| Formula | Space group | System | Functional | Remark | Result | experimental value |
|---|---|---|---|---|---|---|
| monoclinic Sc$_6$AsPS$_4$ | C2/m | - | DFT (PBEsol) | - | volume 17.7 Å³ per atom | - |
| orthorhombic TaW | Pmm2 | - | DFT (PBEsol) | - | resistivity at 300 K 66.4 μΩ cm | - |
| tetragonal NbRh$_2$Pt | P4/mmm | - | r2SCAN meta-GGA | - | resistivity from phonons at 300 K (in the basal plane) 17.44 μΩ cm; resistivity from phonons at 300 K (along c) 18.46 μΩ cm; electron-phonon coupling constant λ 0.370; electrons' mean free path at 300 K 8.100 nm | - |
| InAlPAs | P3m1 | +4.5% shear strain between [1-100] and [0001] | r2SCAN meta-GGA | - | energy relative to the unstrained cell 4.689 meV/atom; shear stress 1.373 GPa | - |
| monoclinic Y$_4$Se$_3$STe$_2$ | C2 | - | GLLB-SC | - | mean electron effective mass 0.41 electron masses | - |
| tetragonal HfTaW$_2$Mo$_4$ | P4/mmm | - | HSE06 hybrid DFT | doubtful: it includes the strain energy of another functional's geometry | formation energy -0.07 eV per atom | - |
| orthorhombic Zr$_6$Ta$_3$IrRh$_2$ | Cmmm | - | r2SCAN meta-GGA | - | formation energy -0.41 eV per atom | - |
| orthorhombic Ru$_5$Rh$_3$ | Amm2 | - | BEEF-vdW | - | density of states within about 0.2 eV of the Fermi level 1.107 states/eV per atom | - |
| rhombohedral AuAgCl$_6$ | R$\bar{3}$ | - | r2SCAN meta-GGA | - | volume 24.3 Å³ per atom | - |
| trigonal Y$_2$ZrN$_3$ | P$\bar{3}$m1 | - | PET-OMAD-S (machine-learned potential) | - | volume 13.3 Å³ per atom | - |
| hexagonal TiNiAs | P6$_3$/mmc | on the lattice of HfNiAs | r2SCAN meta-GGA | - | density of states within about 0.2 eV of the Fermi level 0.713 states/eV per atom; spin polarisation near the Fermi level 6.89 %; largest spin moment on one atom 0.113 μB | - |
| V | Im-3m | started as bcc | MEAM (force field) | - | volume 13.9 Å³ per atom | volume 13.85 Å³/atom (diffraction) |
| tetragonal Rb$_2$MnI$_4$ | I4/mmm | -2.25% biaxial strain in the (001) plane | rMS-RPBEl | - | largest spin moment on one atom 4.410 μB | - |
| RbTaSCl4 | C2 | - | DFT (PBEsol) | - | lattice constant a 11.61 Å; lattice constant b 5.105 Å; lattice constant c 7.027 Å; density 3.782 g/cm³; mean distance to the nearest neighbour 2.458 Å; β of the conventional cell 111.9 ° | - |
| monoclinic PbSn$_2$Te$_2$Se | C2 | - | r2SCAN meta-GGA | - | formation energy -0.38 eV per atom | - |
| tetragonal FeMn$_3$Al$_4$ | P4/mmm | - | DFT-LDA | - | net magnetic moment 0.86 μB per atom | - |
| tetragonal Nb$_3$Te$_2$ | I4/mmm | - | rVV10 | - | lowest optical phonon at the zone centre (negative if imaginary) 51.47 cm⁻¹ | - |
| cubic perovskite rubidium tantalate | - | - | r2SCAN meta-GGA | - | volume 13.1 Å³ per atom | RbTaO3 (C2/m): volume 16.53 Å³/atom (diffraction) |
| D022 tantalum trialuminide | I4/mmm | +0.75% shear strain between [100] and [001] | PET-OMAD-S (machine-learned potential) | - | lowest optical phonon at the zone centre (negative if imaginary) 169.6 cm⁻¹ | - |
| trigonal Fe$_2$Co$_3$Si | P$\bar{3}$m1 | - | vdW-DF-cx | - | net magnetic moment 1.61 μB per atom | - |
| CoPtCu2 | C2/m | - | EAM (force field) | - | volume 12.2 Å³ per atom | - |
| SiSTe | P21/c | - | PET-OMAD-S+D3(BJ) (machine-learned potential) | - | shear modulus (Hill average) 13.70 GPa; Young's modulus (Hill average) 34.16 GPa; Poisson's ratio (Hill average) 0.247 | - |
| hexagonal Ti$_3$Mo$_3$Ge$_2$Si | P$\bar{6}$2m | - | r2SCAN meta-GGA | - | density of states within about 0.4 eV of the Fermi level 0.727 states/eV per atom | - |
| In2Al3As3P2 | Imm2 | - | vdW-DF-cx | - | calculated band gap 1.20 eV | - |
| tetragonal AlRu$_2$B$_2$ | P4/mbm | - | HSE06 hybrid DFT | - | calculated band gap 0.00 eV | - |
| trigonal diyttrium carbide | P$\bar{3}$m1 | - | r²SCAN+D3(BJ)-ATM | - | formation energy -0.44 eV per atom | - |
| Ag2CuSbSe4 | I-42m | - | PBEsol+D3 | - | density of states within about 0.4 eV of the Fermi level 0.361 states/eV per atom | - |
| rhombohedral BaCdSe$_2$O$_6$ | R$\bar{3}$ | - | HSE06 hybrid DFT | - | calculated smallest direct gap 5.704 eV | - |
| orthorhombic MgSnZn$_3$O$_5$ | Imm2 | - | HISS | - | volume 12.9 Å³ per atom | - |
| rock-salt ZnO | Fm-3m | -1.5% uniaxial strain along [001] | r2SCAN meta-GGA | - | density 6.923 g/cm³; mean distance to the nearest neighbour 2.107 Å; shortest distance from O to its first shell of neighbours 2.107 Å; longest distance from O to its first shell of neighbours 2.152 Å; mean transverse strain 0.602 % | unstrained ZnO (rock salt, Fm-3m): density 6.91 g/cm³ |
| trigonal HfTiVN$_3$ | P3m1 | +1.6% biaxial strain in the (0001) plane, other dimensions held | r2SCAN meta-GGA | - | lowest optical phonon at the zone centre (negative if imaginary) 124.1 cm⁻¹ | - |
| Sb4TeSe5 | Cm | - | r²SCAN+rVV10 | doubtful: it includes the strain energy of another functional's geometry | formation energy -0.25 eV per atom | - |